PET-OMat-S (machine-learned potential) gives monoclinic Y₄Sc₂AlInN₈ (space group Pm) a cell volume per atom of 12.9 Å³/atom. DFT (PBEsol) gives tetragonal LaB₂C₂ (space group P4/mbm) a cell volume per atom of 11.3 Å³/atom. Experimentally, LaB2C2 (P4/mbm) has a volume of 11.55 Å³/atom (diffraction). rev-vdW-DF2 predicts that orthorhombic W₃O₅Se₄ (space group Amm2) has a cell volume per atom of 22.4 Å³/atom. SevenNet-0 (machine-learned potential) predicts that tetragonal MnFeCo₃Ni₃ (space group P-4m2) (biaxial ε∥ = -1%, (001) plane) has a cell volume per atom of 10.9 Å³/atom. PET-OMAD-S+D3(BJ) (machine-learned potential) gives monoclinic Ge₃Si₃N₈ (space group Pm) (uniaxial [001] strain of -3%) a cell volume per atom of 11.1 Å³/atom. PBE+D3(BJ) predicts that 3R-NbS2 (space group R3m) has a cell volume per atom of 18.5 Å³/atom. DFT (PBE) predicts that Lu4Fe3B6 (space group C2/m) has a cell volume per atom of 13.0 Å³/atom. PET-OMAD-S (machine-learned potential) gives Li3Ag3PAs (space group P3m1) (+1% uniaxial strain along [0001]) a cell volume per atom of 16.4 Å³/atom. DFT (PBE) gives In3GaP4 (space group R3m) (+1% uniaxial strain along [0001]) a cell volume per atom of 25.2 Å³/atom. rigid-ion Morse (force field) predicts that Mg2ZnO3 (space group P-3m1) (+2.4% biaxial strain in the (0001) plane) has a cell volume per atom of 9.7 Å³/atom. SevenNet-l3i5 (machine-learned potential) predicts that Hg2STe (space group P4/mmm) has a cell volume per atom of 25.7 Å³/atom. SevenNet-0 (machine-learned potential) predicts that tetragonal MnFeCo₆ (space group P4/mmm) has a cell volume per atom of 10.9 Å³/atom. GFN1-xTB (tight binding) predicts that 2H-WSSe has a cell volume per atom of 17.8 Å³/atom. DFT (PBE) predicts that monoclinic SnPbSi (space group Cm) has a cell volume per atom of 32.4 Å³/atom. DFT (PBEsol) gives tetragonal TaGeSi (space group I4mm) (uniaxial [110] strain of +2%) a cell volume per atom of 15.4 Å³/atom. SevenNet-l3i5 (machine-learned potential) predicts that orthorhombic Ba₂TiPbO₆ (space group Amm2) (biaxial ε∥ = +3.6%, (100) plane) has a cell volume per atom of 16.0 Å³/atom. DFT (PBE) predicts that orthorhombic Sm₃FeSi₂ (space group Pnma) has a cell volume per atom of 23.1 Å³/atom. LDA+U gives rhodochrosite (MnCO3) (space group R-3c) a cell volume per atom of 9.8 Å³/atom. Experimentally, it has a volume of 10.29 Å³/atom (295 K, diffraction). DFT-LDA gives BN (space group P-6m2) a cell volume per atom of 8.6 Å³/atom. Experiment gives BN (F-43m) a volume of 5.91 Å³/atom (diffraction). r2SCAN meta-GGA gives Mg3S2Se (space group Cm) a cell volume per atom of 23.7 Å³/atom. SevenNet-0+D3(BJ) (machine-learned potential) gives trigonal GaAlAsSb (space group P3m1) (uniaxial [1-100] strain of +0.5%) a cell volume per atom of 25.7 Å³/atom. DFT (PBEsol) predicts that Nb4VSe8 (space group P63/mmc) (at 2 GPa) has a cell volume per atom of 19.2 Å³/atom. r2SCAN meta-GGA gives orthorhombic In₃Ga₃PAs₅ (space group Pmm2) (uniaxial [001] strain of +1.5%) a cell volume per atom of 25.2 Å³/atom. rigid-ion Morse (force field) gives trigonal MgZnO₂ (space group P3m1) (uniaxial [11-20] strain of -1.5%) a cell volume per atom of 11.8 Å³/atom.